Calculations on sodium lead oxide (Na2PbO2) (space group I4/mmm) with PBE yield an atomic volume of 17.0 Å3/atom.
With r2SCAN, we obtain for hafnium niobium titanium nitride (HfNbTiN3) (space group I4mm) an atomic volume of 10.8 Å3/atom.
In the lab, HfRh3 (Pm-3m) shows a volume of 14.96 Å³/atom (diffraction). With PBE+SOC, we obtain for intermetallic HfRh3 (space group Pm-3m) an atomic volume of 15.3 Å3/atom.
With PBEsol, we obtain for intermetallic RuRh (space group P4/mmm) an atomic volume of 13.4 Å3/atom.